With DFT-r2SCAN, we obtain for NaNbN2 (R-3m) a mean Na Bader volume of 7.9 Å³, a mean Nb Bader volume of 9.8 Å³ and a mean N Bader volume of 14.9 Å³.
With DFT-r2SCAN, we obtain for Sc8CO3N4 (R-3m) a real part of the dielectric constant at a wavelength of 633 nm of 3.4 and an imaginary permittivity ε″ at 633 nm of 1.6.
Calculations on Mg₅EuAs₄ (P3̄m1) with DFT-r2SCAN yield a current spin polarization of 100 %.
Calculations on Y6Zn5Ge (Cmmm) with DFT-r2SCAN yield a reflectance (λ = 450 nm) of 53 %, a reflectance (λ = 550 nm) of 53 %, a reflectance (λ = 633 nm) of 54 % and a reflectance (λ = 650 nm) of 54 %.
Calculations on BiZnO3 (P-1) with DFT-HSE06 yield a theoretical energy gap of 2.16 eV.
When RhMgPr (Pnma) is measured, the volume is 21.75 Å³/atom (diffraction). With DFT-r2SCAN, we obtain for RhMgPr (Pnma) a V/N of 22.1 Å3/atom.
Calculations on Cd₂SrP₂ (P3̄m1) with DFT-r2SCAN yield an energy separation ΔE to the next valence band of 0.00 eV.
With DFT-HSE06, we obtain for SnSiO₃ (R3̄) a theoretical energy gap of 2.34 eV.
With r2SCAN+U, we obtain for Ba2MgFe2B2P4O18 (P1) a conduction-band effective mass of 16.00 m_0.
With DFT-r2SCAN, we obtain for Sn₄Pd₄Sr₃ (Immm) a hyperbolic bandwidth of 0.00 eV and a mean interband ε″ (800–2500 nm) of 30.
Calculations on InPtSc (P6̄2m) with DFT-r2SCAN yield a Sc 3d contribution to N(EF) in states per eV per Sc atom of 1.04, a Pt 5d contribution to N(EF) in states per eV per Pt atom of 0.22, an In 5s contribution to N(EF) in states per eV per In atom of 0.024 and an In 5p contribution to N(EF) in states per eV per In atom of 0.71.
With r2SCAN+rVV10, we obtain for TlGeCl₂F (P2₁/m) an electric field gradient Vzz at Tl of 3.51 ×10²¹ V/m², an EFG asymmetry parameter η at the Tl site of 0.65, an electric field gradient Vzz at Ge of -15.2 ×10²¹ V/m², an EFG asymmetry parameter η at the Ge site of 0.11, a modulus of the germanium nuclear quadrupole coupling e²Qq/h of 72.2 MHz and a highest Ge NQR frequency of 12.0 MHz.